Calculated properties

PbCa₃F₈ (space group Cmmm, No. 65); HSE06@PBE; calculated band gap 6.45 eV
wurtzite gallium monoarsenide (space group P6₃mc, No. 186), with the lattice vectors of AlAs; HSE06; calculated band gap 1.05 eV; vs measured: unstrained GaAs (F-43m): band gap 1.4 eV (300 K)
AlAgSSe (space group R3m, No. 160); r2SCAN (remark: doubtful: the gap is so narrow that the bands may be crossed or inverted); calculated band gap 0.13 eV
SnO₂ (tin(IV) oxide) (space group C2/c, No. 15); GLLB-SC; calculated band gap 3.40 eV; vs measured: SnO2 (phase not stated): band gap 3.6 eV (bulk, approximate)
Ba2AgAuBi2 (space group P-6m2), -1% uniaxial strain along [0001]; B3LYP; calculated band gap 0.00 eV
ordered Ta₀.₅Nb₀.₅VO₅ (space group P4, No. 75), +2.25% [100]/[001] shear strain; PBE; calculated band gap 1.70 eV
W2SSe3, sheet, +1% uniaxial strain in its plane, at right angles to a shortest lattice vector; HSE06@PBE; calculated band gap 2.04 eV
ordered InTe₀.₂₅Se₀.₂₅S₀.₅ (space group P3m1, No. 156); HSE03; calculated band gap 0.74 eV
orthorhombic lanthanum indium oxide; optB88-vdW; calculated band gap 2.93 eV
Ga₃P₂Sb (space group Imm2, No. 44); MS2; calculated band gap 0.86 eV; vs measured: Ga3P2Sb (alloy, F-43m): band gap 1.65 eV (film)
SnSi3O8 (space group Fmm2); PBEsol; calculated band gap 3.47 eV
Cu₂SeBr₂ (space group Pmmm, No. 47), under 4 GPa pressure; r²SCAN+D3(BJ); calculated band gap 0.00 eV
hexagonal close-packed nickel, -0.8% isotropic strain within the (112̄0) plane; PBEsol; calculated band gap 0.00 eV; vs measured: unstrained Ni (phase not stated): band gap 0 eV (a metal, no gap)
CuPt-ordered In₀.₅Ga₀.₅Sb (space group R3m, No. 160), -2.25% isotropic strain within the (0001) plane; PBEsol; calculated band gap 0.00 eV; vs measured: unstrained In0.5Ga0.5Sb (alloy, F-43m): band gap 0.34 eV
ordered Ba₀.₅Sr₀.₅HfO₃ (space group P4/mmm, No. 123), under 10 GPa pressure; PBEsol; calculated band gap 3.73 eV
ZnKCO₃F (space group P6̄m2, No. 187); GW (G0W0@PBE); calculated band gap 3.60 eV
diamond cubic elemental silicon; PBEsol; calculated band gap 0.51 eV; vs measured: band gap 1.11 eV (diamond, 298 K)
SrBaOTe (space group P4/mmm, No. 123); HSE06@PBE; calculated band gap 2.73 eV
GeSi3 (space group P3m1), at 2 GPa; B3LYP; calculated band gap 1.65 eV
CoIr (space group R3̄m, No. 166); AM05 (remark: not the ground state); calculated band gap 0.00 eV
ordered NiCl₁.₅Br₀.₅ (space group C2/m, No. 12), +3% isotropic strain within the (001) plane; rev-vdW-DF2; calculated band gap 0.55 eV
Ga3AlN4 (space group Pm), +2.4% uniaxial strain along [010]; GW (G0W0@PBE); calculated band gap 3.54 eV; vs measured: Ga3AlN4 (alloy, P63mc): band gap 3.95 eV (film, 106 nm, 300 K, spectroscopic ellipsometry)
Cd₂AsPTe₆ (space group Cm, No. 8), uniaxial ε_[010] = +1.5%, ε_⊥ = 0; HSEsol; calculated band gap 0.62 eV
Nb₄CN₃ (space group Pm, No. 6), -1% isotropic strain within the (100) plane; LDA; calculated band gap 0.00 eV